K$_{2}$GaF$_{5}$ (P4/mmm, tetragonal) was studied in DFT (r2SCAN), where its unit-cell parameter a equals 5.914 Å, its lattice constant c equals 3.852 Å, its volumetric mass density equals 2.994 g/cc and its average nearest-neighbor distance equals 2.120 Å.

PdAl$_{2}$ (Fm-3m, cubic) was studied in DFT (r2SCAN), where its unit-cell parameter a equals 5.902 Å, its volumetric mass density equals 5.181 g/cc, its average nearest-neighbor distance equals 2.556 Å, its shortest Pd nearest-neighbour distance equals 2.556 Å and its maximum distance from Pd to its first-shell neighbors equals 2.556 Å.

As measured, P (cubic) at ambient pressure has a density of 1.83 g/cm³. Within HSE06+D3, P (R-3m, rhombohedral) (pressure: 4 GPa) is found to have a unit-cell parameter a of 7.455 Å, a lattice constant c of 10.08 Å, a volumetric mass density of 2.545 g/cc, an average nearest-neighbor distance of 2.175 Å, a shortest P nearest-neighbour distance of 2.175 Å and a maximum distance from P to its first-shell neighbors of 2.176 Å.

NaAuO$_{2}$ (Cmcm, orthorhombic) was studied in DFT (r2SCAN), where its unit-cell parameter a equals 3.523 Å, its unit cell dimension b equals 11.23 Å, its lattice constant c equals 5.893 Å, its volumetric mass density equals 7.179 g/cc and its average nearest-neighbor distance equals 2.097 Å.

ordered Ba$_{0.75}$Sr$_{0.25}$ (Pmm2, orthorhombic) was studied in DFT (PBEsol), where its unit-cell parameter a equals 4.298 Å, its unit cell dimension b equals 7.062 Å, its lattice constant c equals 7.439 Å, its volumetric mass density equals 3.674 g/cc and its average nearest-neighbor distance equals 4.288 Å.

Within DFT (r2SCAN), Y$_{2}$CoRu$_{3}$P$_{4}$ (C222, orthorhombic) ((001) biaxial strain, ε = +1%) is found to have a unit-cell parameter a of 5.656 Å, a unit cell dimension b of 9.705 Å, a lattice constant c of 5.572 Å, a volumetric mass density of 7.209 g/cc, an average nearest-neighbor distance of 2.452 Å and a shortest Co nearest-neighbour distance of 2.297 Å.

Within DFT (PBEsol), LiMg2AlTe4 (I-42m) (at 1.5 GPa) is found to have a unit-cell parameter a of 6.302 Å, a lattice constant c of 12.16 Å, a volumetric mass density of 4.078 g/cc, an average nearest-neighbor distance of 2.650 Å and an average nearest-neighbor distance at the 4-coordinate Li site of 2.695 Å.

Within DFT (r2SCAN), NaYAs$_{2}$O$_{7}$ (C2, monoclinic) ([100] axis strained uniaxially by -1%) is found to have a unit-cell parameter a of 7.051 Å, a unit cell dimension b of 9.185 Å, a lattice constant c of 4.984 Å, a volumetric mass density of 3.935 g/cc, an average nearest-neighbor distance of 1.785 Å and an average lateral strain of 0.265 %.

Within DFT (r2SCAN), InGaAlAs$_{3}$ (C222$_{1}$, orthorhombic) is found to have a unit-cell parameter a of 5.832 Å, a unit cell dimension b of 17.37 Å, a lattice constant c of 5.816 Å, a volumetric mass density of 4.920 g/cc and an average nearest-neighbor distance of 2.488 Å.

Ba2InO3Br (P4/nmm) was studied in DFT (r2SCAN), where its unit-cell parameter a equals 4.261 Å, its lattice constant c equals 15.61 Å, its volumetric mass density equals 6.064 g/cc, its average nearest-neighbor distance equals 2.437 Å, its shortest In nearest-neighbour distance equals 2.087 Å and its maximum distance from In to its first-shell neighbors equals 2.159 Å.

Within DFT (r2SCAN), LaPtSb (I4$_{1}$md, tetragonal) is found to have a unit-cell parameter a of 4.400 Å, a lattice constant c of 16.07 Å, a volumetric mass density of 9.731 g/cc and an average nearest-neighbor distance of 2.853 Å.

As measured, HfO2 (phase not stated) at ambient pressure has a density of 10.108 g/cm³ (X-ray diffraction). anatase HfO$_{2}$ (I4$_{1}$/amd, tetragonal) (pressure: 6 GPa) was studied in DFT (r2SCAN), where its unit-cell parameter a equals 3.953 Å, its lattice constant c equals 10.31 Å, its volumetric mass density equals 8.677 g/cc, its average nearest-neighbor distance equals 2.033 Å, its shortest Hf nearest-neighbour distance equals 2.033 Å and its maximum distance from Hf to its first-shell neighbors equals 2.103 Å.

Within DFT (r2SCAN), AlB$_{2}$N$_{3}$ (Imm2, orthorhombic) is found to have a unit-cell parameter a of 2.724 Å, a unit cell dimension b of 8.176 Å, a lattice constant c of 3.914 Å, a volumetric mass density of 3.452 g/cc and an average nearest-neighbor distance of 1.615 Å.

Ti2WC2 (Cm) was studied in DFT (r2SCAN), where its unit-cell parameter a equals 5.254 Å, its unit cell dimension b equals 3.033 Å, its lattice constant c equals 7.482 Å, its volumetric mass density equals 8.698 g/cc, its average nearest-neighbor distance equals 2.113 Å and its average distance from W to its 3 nearest neighbors equals 2.111 Å.

Zr2Br5Cl (Amm2) was studied in r2SCAN+D3(BJ), where its unit-cell parameter a equals 6.236 Å, its unit cell dimension b equals 11.74 Å, its lattice constant c equals 6.662 Å, its volumetric mass density equals 4.205 g/cc, its average nearest-neighbor distance equals 2.638 Å and its average distance from Zr to its 8 nearest neighbors equals 2.783 Å.

ZrMoS$_{2}$Te$_{2}$ (P3m1, trigonal) was studied in r2SCAN+rVV10, where its unit-cell parameter a equals 3.546 Å, its lattice constant c equals 13.21 Å, its volumetric mass density equals 5.849 g/cc and its average nearest-neighbor distance equals 2.604 Å.

Within hybrid DFT (HSE06), Sr$_{2}$CAs$_{2}$ClBr (Cm, monoclinic) ([010] axis strained uniaxially by -1%) is found to have a unit-cell parameter a of 8.977 Å, a unit cell dimension b of 5.400 Å, a lattice constant c of 8.970 Å, a volumetric mass density of 3.602 g/cc, an average nearest-neighbor distance of 2.443 Å and a shortest C nearest-neighbour distance of 1.748 Å.

As measured, unstrained W2B (I4/mcm) has a = 5.564, c = 4.74 Å (tabulated value quoted from Samsonov et al.) and a density of 17.13 g/cm³ (X-ray density). W2B (I4/mcm) (-0.75% biaxial strain in the (110) plane) was studied in DFT (r2SCAN), where its unit-cell parameter a equals 5.557 Å, its lattice constant c equals 4.721 Å, its volumetric mass density equals 17.24 g/cc, its average nearest-neighbor distance equals 2.372 Å, its shortest B nearest-neighbour distance equals 2.361 Å and its maximum distance from B to its first-shell neighbors equals 2.386 Å.

Sc$_{3}$NiAl$_{3}$Si$_{2}$ (P-62m, hexagonal) was studied in DFT (r2SCAN), where its unit-cell parameter a equals 6.565 Å, its lattice constant c equals 3.960 Å, its volumetric mass density equals 3.715 g/cc and its average nearest-neighbor distance equals 2.585 Å.

Ge4SF6 (R3) (at 4.5 GPa) was studied in r2SCAN+D3(BJ), where its unit-cell parameter a equals 8.087 Å, its lattice constant c equals 8.776 Å, its volumetric mass density equals 4.375 g/cc, its average nearest-neighbor distance equals 1.932 Å, its shortest Ge nearest-neighbour distance equals 1.839 Å and its maximum distance from Ge to its first-shell neighbors equals 2.030 Å.

InAlAsSb (Pmm2, orthorhombic) ((100) biaxial strain, ε = -2.4%) was studied in DFT (r2SCAN), where its unit-cell parameter a equals 4.377 Å, its unit cell dimension b equals 4.248 Å, its lattice constant c equals 5.988 Å, its volumetric mass density equals 5.048 g/cc, its average nearest-neighbor distance equals 2.566 Å and its shortest As nearest-neighbour distance equals 2.510 Å.

TaIr2Cu (Immm) was studied in DFT (r2SCAN), where its unit-cell parameter a equals 4.009 Å, its unit cell dimension b equals 4.013 Å, its lattice constant c equals 7.185 Å, its volumetric mass density equals 18.07 g/cc, its average nearest-neighbor distance equals 2.691 Å and its average distance from Cu to its 12 nearest neighbors equals 2.740 Å.

Within DFT (r2SCAN), CsCo2P2 (I4/mmm) (-0.8% uniaxial strain along [001]) is found to have a unit-cell parameter a of 3.674 Å, a lattice constant c of 14.48 Å, a volumetric mass density of 5.313 g/cc, an average nearest-neighbor distance of 2.459 Å, a shortest P nearest-neighbour distance of 2.182 Å and a maximum distance from P to its first-shell neighbors of 2.182 Å.

Experimentally, unstrained LiH (rock salt, Fm-3m) has a density of 0.77 g/cm³ (X-ray density). LiH (R3m) (-1.5% biaxial strain in the (0001) plane) was studied in DFT (r2SCAN), where its unit-cell parameter a equals 2.746 Å, its lattice constant c equals 14.58 Å, its volumetric mass density equals 0.832 g/cc, its average nearest-neighbor distance equals 1.977 Å, its shortest Li nearest-neighbour distance equals 1.968 Å and its maximum distance from Li to its first-shell neighbors equals 2.051 Å.

Ga$_{4}$PAsSb$_{2}$ (Pmm2, orthorhombic) ([010] axis strained uniaxially by -1.5%) was studied in hybrid DFT (HSE06), where its unit-cell parameter a equals 4.142 Å, its unit cell dimension b equals 8.160 Å, its lattice constant c equals 5.894 Å, its volumetric mass density equals 5.237 g/cc, its average nearest-neighbor distance equals 2.478 Å and its shortest As nearest-neighbour distance equals 2.491 Å.

Within DFT (r2SCAN), TaW$_{3}$Mo$_{4}$ (Pmmm, orthorhombic) ((100) biaxial strain, ε = -1.5%) is found to have a unit-cell parameter a of 3.211 Å, a unit cell dimension b of 4.415 Å, a lattice constant c of 8.835 Å, a volumetric mass density of 14.80 g/cc, an average nearest-neighbor distance of 2.716 Å and a shortest W nearest-neighbour distance of 2.700 Å.

Experimentally, LaCuO2 (R-3m) has a = 3.83, c = 17.1 Å (diffraction). Within hybrid DFT (HSE06), delafossite LaCuO2 (R-3m) is found to have a unit-cell parameter a of 3.833 Å, a lattice constant c of 17.08 Å, a volumetric mass density of 5.372 g/cc and an average nearest-neighbor distance of 1.972 Å.

Within DFT (r2SCAN), AlAg2 (I4/mmm) (remark: doubtful) is found to have a unit-cell parameter a of 3.231 Å and a lattice constant c of 9.392 Å.

In the lab, unstrained YAlO3 (orthorhombic perovskite, Pnma) shows a density of 5.35 g/cm³. YAlO$_{3}$ (R-3c, rhombohedral) ((0001) biaxial strain, ε = +2.4%) was studied in hybrid DFT (HSE06), where its unit-cell parameter a equals 5.379 Å, its lattice constant c equals 12.48 Å, its volumetric mass density equals 5.221 g/cc, its average nearest-neighbor distance equals 1.986 Å, its shortest Al nearest-neighbour distance equals 1.917 Å and its maximum distance from Al to its first-shell neighbors equals 1.917 Å.

Within DFT (r2SCAN), Mo$_{3}$Cr (Immm, orthorhombic) is found to have a unit-cell parameter a of 3.086 Å, a unit cell dimension b of 4.364 Å, a lattice constant c of 8.704 Å, a volumetric mass density of 9.626 g/cc, an average nearest-neighbor distance of 2.656 Å and a shortest Mo nearest-neighbour distance of 2.650 Å.

Within DFT (r2SCAN), PtNi3Ge2 (P4mm) is found to have a unit-cell parameter a of 3.574 Å, a lattice constant c of 6.077 Å, a volumetric mass density of 11.05 g/cc and an average nearest-neighbor distance of 2.350 Å.

Within r2SCAN+D3(BJ), BiSbOS$_{2}$ (P4/nmm, tetragonal) is found to have a unit-cell parameter a of 3.890 Å, a lattice constant c of 13.70 Å, a volumetric mass density of 6.580 g/cc, an average nearest-neighbor distance of 2.440 Å, a shortest O nearest-neighbour distance of 2.324 Å and a maximum distance from O to its first-shell neighbors of 2.324 Å.